DFT results

We ran r²SCAN on the Mg-Hf-Ti compound MgHfTi2 (#164) and found that its V/N is 19.7 Å³/atom.
We ran HSE on SrTh3CN3 (#139) and found that its V/N is 17.6 Å³/atom.
When Pt8AlSnGe6 (platinum aluminum tin germanide) (#6) is calculated with OFR2, the V/N is 16.5 Å³/atom.
We ran r2SCAN+rVV10 on Cu2MgSiTe3S (Cm) and found that its V/N is 24.9 Å³/atom.
We ran r²SCAN on ZrSnO3 (zirconium tin oxide) (#148) and found that its V/N is 18.2 Å³/atom.
When SbS2 (#12) is calculated with r2SCAN+rVV10, the V/N is 24.0 Å³/atom.
We ran r²SCAN on NdPtSb (neodymium platinum antimonide) (#216) and found that its V/N is 25.4 Å³/atom.
We ran r2SCAN+rVV10 on BaIr2Ge2 (barium iridium germanide) (#139) and found that its V/N is 20.9 Å³/atom.
We ran r²SCAN on Ca6Ag2SbTe9 (#162) and found that its V/N is 31.1 Å³/atom.
We ran r²SCAN on ordered Sn0.1Si0.9 (#13) and found that its V/N is 21.4 Å³/atom.
We ran r²SCAN on the Fe-Co-Ga compound Fe4CoGa2 (#166) and found that its V/N is 12.1 Å³/atom.
We ran HSE on Cu2GeS3 (copper germanium sulphide) (#44) and found that its V/N is 18.6 Å³/atom.
We ran r²SCAN on SrHf7O15 (strontium hafnium oxide) (#2) and found that its V/N is 12.0 Å³/atom.
When VO2F·H2O (#7) is calculated with r2SCAN+rVV10, the V/N is 9.4 Å³/atom.
When Ca2BiBr (calcium bismuth bromide) (#141) is calculated with r2SCAN+rVV10, the V/N is 31.7 Å³/atom.
When Ca18Mg5PtO24 (P1) is calculated with PBE0, the V/N is 12.8 Å³/atom.
When ZrSi (I41/amd) is calculated with r²SCAN, the V/N is 17.6 Å³/atom. Measurements on ZrSi (Cmcm) find a volume of 17.49 Å³/atom (diffraction).
When Nb2PdS6 (niobium palladium sulfide) (#12) is calculated with r2SCAN+rVV10, the V/N is 19.5 Å³/atom.
When Sc2TiC2Bi2 (#166) is calculated with r2SCAN+D4, the V/N is 18.8 Å³/atom.
We ran r²SCAN on Zr3C2As2 (P-3m1) and found that its V/N is 16.3 Å³/atom.
We ran r2SCAN+rVV10 on Ga10Se13 (R3) and found that its V/N is 27.2 Å³/atom.
When the Li-Tb-Ni compound LiTb2Ni2 (#127) is calculated with r²SCAN, the V/N is 19.6 Å³/atom.
We ran r²SCAN on orthorhombic diruthenium trisilicide and found that its V/N is 13.7 Å³/atom. When Ru2Si3 (Pbcn) is measured, the volume is 13.45 Å³/atom (diffraction).
When cubic cupric ferrite (#227) is calculated with r²SCAN, the V/N is 10.5 Å³/atom.